ordered Zn0.5Hg0.5Se (P3m1); DFT-PBE; isotropic shear modulus μ (Hill approximation): 17.84 GPa; VRH-averaged elastic modulus E: 47.60 GPa; elastic modulus C11: 68.81 GPa; elastic modulus C12: 37.07 GPa; elastic modulus C13: 31.79 GPa; elastic modulus C33: 93.32 GPa
ordered In0.5Al0.5N (P3m1); PBEsol on HSE06 bands + spin-orbit coupling; 300 K electron mobility averaged over x, y and z: 883.9 cm2/V·s; basal-plane electron mobility at room temperature: 849.0 cm2/V·s; mobility of electrons parallel to the c axis at room temperature: 953.6 cm2/V·s; p-type carrier mobility at room temperature (orientational average): 35.16 cm2/V·s; basal-plane hole mobility at room temperature: 44.75 cm2/V·s; c-axis hole mobility at room temperature: 15.96 cm2/V·s
RhTe (P63/mmc); DFT-PBEsol; intrinsic resistivity at 300 K: 22.2 μΩ cm
Pb2CdS2Se (I4/mmm), in the MgPb2S2Se lattice; DFT-r2SCAN; average nearest-neighbor distance ⟨d_NN⟩: 2.795 Å; mean distance d_avg of the 6 nearest atoms from the Cd site: 2.844 Å
tetragonal lithium indate, +2% equibiaxial strain in (001); WC (remark: doubtful); reciprocal of the direction-averaged inverse hole effective mass: 1.368 m_0
AlMoWNi (F-43m); EAM (force field); isotropic shear modulus μ (Hill approximation): 42.97 GPa; VRH-averaged elastic modulus E: 117.3 GPa; elastic modulus C11: 175.0 GPa; elastic modulus C12: 128.8 GPa; elastic modulus C44: 65.02 GPa; Poisson's ratio (Hill): 0.364
TiNbCN (Pmm2); MACE-MPA-0 (machine-learned potential); lowest zone-centre optic mode frequency (negative when imaginary): 129.9 cm^-1
WC-type niobium mononitride; optB88-vdW (remark: without LO-TO splitting); highest Γ-point phonon frequency: 508 cm^-1
Ag3Cu3Sn2 (P-6m2); MACE-MPA-0 (machine-learned potential); lowest zone-centre optic mode frequency (negative when imaginary): 49.20 cm^-1
Pt2RhIr (P3m1); DFT-r2SCAN; lowest zone-centre optic mode frequency (negative when imaginary): 51.23 cm^-1
layered RhLiO2 (R-3m), -3% equibiaxial strain in (0001); DFT-PBEsol; transverse elastic wave velocity in the polycrystal: 2.870 km/s; θ_D from elastic constants: 460.4 K
ordered KI0.25Cl0.75 (Pm-3m); DFT-PBEsol; longitudinal wave velocity of the polycrystalline aggregate: 3.393 km/s; transverse elastic wave velocity in the polycrystal: 1.892 km/s; θ_D from elastic constants: 193.0 K
AlBN2 (Cm), -0.5% equibiaxial strain in (001); DFT (LDA); strain energy: 0.746 meV/atom; mean in-plane stress (negative in compression): -2.756 GPa
silicon dioxide (I4_1/amd); non-SCC DFTB (tight binding); mean atomic volume: 8.2 Å3/atom [experiment: SiO2 (P3121): volume 12.62 Å³/atom (diffraction)]
zinc-blende aluminium arsenide (F-43m), +3% strain along [110], no Poisson relaxation; DFT-PBEsol; strain energy: 8.070 meV/atom; tension-positive uniaxial stress: 3.712 GPa
CaCuSe2 (P4/mmm); revPBE; calculated band gap: 0.00 eV
PtCu2Ti (Fm-3m); PET-OMAD-S (machine-learned potential); lowest zone-centre optic mode frequency (negative when imaginary): 163.0 cm^-1
rock-salt barium sulphide, +2% biaxial strain parallel to (001), zero out-of-plane strain; DFT-PBEsol; calculated band gap: 2.00 eV [experiment: unstrained BaS (Fm-3m): band gap 4.0 eV]
VLaBN (P4/nmm); PET-OMat-S (machine-learned potential) (remark: without LO-TO splitting); highest Γ-point phonon frequency: 962 cm^-1
Sb4C3 (R-3m); DFT-PBEsol; calculated band gap: 0.00 eV
boron nitride (F-43m), +1% equibiaxial strain in (111); RPBE; reciprocal of the direction-averaged inverse hole effective mass: 0.522 m_0
rock-salt lithium hydride; DFT-r2SCAN; mean atomic volume: 8.2 Å3/atom [experiment: volume 8.45 Å³/atom (diffraction)]
AgIr2W (P4/mmm); DFT-r2SCAN; θ_D from elastic constants: 312.7 K
LiKTe (P4/nmm), uniaxially strained by -1% along [001]; DFT-HSE06; calculated direct gap E_g,dir: 3.304 eV